Simulation summary

* trigonal Ba2 Ni1 O6 Pd1 (P$\bar{3}$m1, trigonal): GGA-PBEsol electron band mass 2.53 m0
* cubic H6 La1 Na1 Os1 (F$\bar{4}$3m, cubic): r2SCAN+rVV10+SOC mean atomic volume 10.8 Å3/atom
* Ru3Al5 (P4mm): GGA-PBEsol (remark: without LO-TO splitting) maximum zone-center phonon frequency (no LO-TO splitting) 347 cm-1
* tetragonal ordered Ba$_3$Al$_{0.5}$Ga$_{0.5}$O$_5$ (I$\bar{4}$2m, tetragonal): MACE-MPA-0 (machine-learned potential) E$_{form}$ -2.56 eV/atom
* monoclinic B1 Ga1 Ta1 (P2$_1$/m, monoclinic): DFT-LDA electronic DOS in a window of about ±0.4 eV centered on the Fermi energy 0.359 states/eV per atom
* RuRh2Ag (P4/mmm): rev-vdW-DF2 electronic DOS in a window of about ±0.2 eV centered on the Fermi energy 0.921 states/eV per atom, average v$_F$ 4.550 10⁵ m/s
* trigonal Ba1 Ca2 P2 (P$\bar{3}$m1, trigonal): GGA-PBEsol (remark: without LO-TO splitting) maximum zone-center phonon frequency (no LO-TO splitting) 247 cm-1
* hexagonal In3 Ir2 Zr3 (P$\bar{6}$2m, hexagonal): vdW-DF-cx (remark: doubtful: it includes the strain energy of another functional's geometry) E$_{form}$ -0.64 eV/atom
* rhombohedral ordered In$_{0.5}$Ga$_{0.25}$Al$_{0.25}$P (R3m, rhombohedral): SCAN (remark: doubtful: it includes the strain energy of another functional's geometry) E$_{form}$ -0.43 eV/atom
* NaHg2GaTe4 (I-42m), on the lattice of AgHg2GaTe4: HSE theoretical band-gap energy 1.10 eV
* tetragonal Ca2 Li1 N1 Rh1 (P4/mmm, tetragonal), on the lattice of Ca2RhAgN: GGA-PBEsol ρλ along the c-axis 7.057 10⁻¹⁶ Ω m²
* cubic barium aluminum tantalate (Fm$\bar{3}$m, cubic): AM05 electron band mass 0.86 m0
* cubic Au3 Se4 V1 (P$\bar{4}$3m, cubic), -0.75% biaxial strain in the (110) plane: PET-MAD-S 1.6 (machine-learned potential) (remark: without LO-TO splitting) maximum zone-center phonon frequency (no LO-TO splitting) 278 cm-1
* cubic Mn1 Mo2 Ti1 (F$\bar{4}$3m, cubic): r²SCAN volumetric mass density 8.553 g/cm3, average distance from each atom to its closest neighbor 2.649 Å, cell parameter a 6.117 Å, average distance from the Ti site to its 8 nearest neighbors 2.649 Å
* monoclinic H4 Lu4 S2 Se1 Te1 (C2/m, monoclinic): optB88-vdW (remark: doubtful: it includes the strain energy of another functional's geometry) E$_{form}$ -1.44 eV/atom
* Ba2H2Br3Cl (Pm): GGA-PBEsol orientationally averaged effective hole mass (harmonic average) 1.026 m0, modulus of rigidity (Hill average) 10.49 GPa, Young's modulus (Voigt–Reuss–Hill average) 28.13 GPa, Γ-point frequency of the computational cell's topmost phonon branch 4125 cm-1, mixing energy relative to BaHBr$_2$ and BaHCl$_2$ in the P2/m structure 6.926 meV/atom, Hill-averaged Poisson ratio 0.340
* monoclinic Co1 Pt3 (C2/m, monoclinic): r²SCAN cell parameter a 9.088 Å, lattice parameter b 2.743 Å, lattice parameter c 4.727 Å, volumetric mass density 18.47 g/cm3, average distance from each atom to its closest neighbor 2.696 Å, conventional unit-cell parameter β 100.6 °
* trigonal As2 In6 N3 P1 (P31m, trigonal): r²SCAN electronic DOS in a window of about ±0.4 eV centered on the Fermi energy 0.126 states/eV per atom
* trigonal Ag2 Li1 Lu1 P2 (P$\bar{3}$m1, trigonal): HSE E$_{form}$ -0.68 eV/atom
* monoclinic ordered LiGaS$_{1.5}$Se$_{0.5}$ (C2, monoclinic), +6.75% shear strain between [001] and [010]: r²SCAN lowest zone-center optical phonon frequency (negative if imaginary) 98.22 cm-1, average electronic part of the relative permittivity 4.791, long-wavelength refractive index n$_∞$ averaged over polarisation directions 2.189
* tetragonal As4 Be1 Cd1 Sn2 (I$\bar{4}$2m, tetragonal): AM05 (remark: doubtful: it includes the strain energy of another functional's geometry) E$_{form}$ -0.11 eV/atom
* monoclinic Ag2 Al2 Ga1 (P2/m, monoclinic): vdW-DF-cx (remark: doubtful: it includes the strain energy of another functional's geometry) E$_{form}$ 0.09 eV/atom
* Sn3As2P (C2/m): rVV10 modulus of rigidity (Hill average) 19.79 GPa, Young's modulus (Voigt–Reuss–Hill average) 49.56 GPa, Γ-point frequency of the computational cell's topmost phonon branch 272.6 cm-1, mixing energy relative to SnP and SnAs in the C2/m structure 3.409 meV/atom, Hill-averaged Poisson ratio 0.252
* orthorhombic ordered HgPbTe$_{1.5}$Se$_{0.5}$ (Fmm2, orthorhombic): r²SCAN mean atomic volume 39.6 Å3/atom
* tetragonal carbon dioxide (P4$_2$/mnm, tetragonal): r2SCAN+D3(BJ) (remark: without LO-TO splitting) maximum zone-center phonon frequency (no LO-TO splitting) 2371 cm-1 [lab value: CO2 (alpha-CO2 (cubic), Pa-3): highest zone-centre phonon = 2344 cm⁻¹ (film, 65 K, infrared transmission spectroscopy)]
* tetragonal ordered Sn$_{0.25}$Ge$_{0.75}$ (P$\bar{4}$m2, tetragonal): DFT-LDA mean atomic volume 25.6 Å3/atom
* trigonal ordered Cd$_{0.5}$Zn$_{0.5}$S$_{0.25}$Se$_{0.75}$ (P3m1, trigonal): MACE-MPA-0 (machine-learned potential) E$_{form}$ -0.67 eV/atom
* SrBiBO4 (C2/m): r2SCAN+D3(BJ)-ATM E$_{form}$ -2.39 eV/atom
* hexagonal B2 Rh3 Sc1 (P6/mmm, hexagonal): DFT-LDA E$_{form}$ -0.66 eV/atom
* orthorhombic Al2 As2 Ga1 Sb1 (Imm2, orthorhombic), +3.6% biaxial strain in the (010) plane: r2SCAN+D4 strain energy 28.36 meV/atom, average in-plane stress (tensile positive) 4.933 GPa
* orthorhombic Ag2 Pb1 S2 Te1 (Imm2, orthorhombic): PET-OMat-S (machine-learned potential) E$_{form}$ -0.09 eV/atom
* SrMgPtSi2 (F222): HSE electronic DOS in a window of about ±0.4 eV centered on the Fermi energy 0.275 states/eV per atom, Γ-point frequency of the computational cell's topmost phonon branch 403.5 cm-1